DFT results

DFT-r2SCAN run on CuTlS2 in No. 115 finished: volume = 22.3 Å³ per atom; vs observed: CuTlS2 (I-42d): volume = 21.87 Å³/atom (diffraction)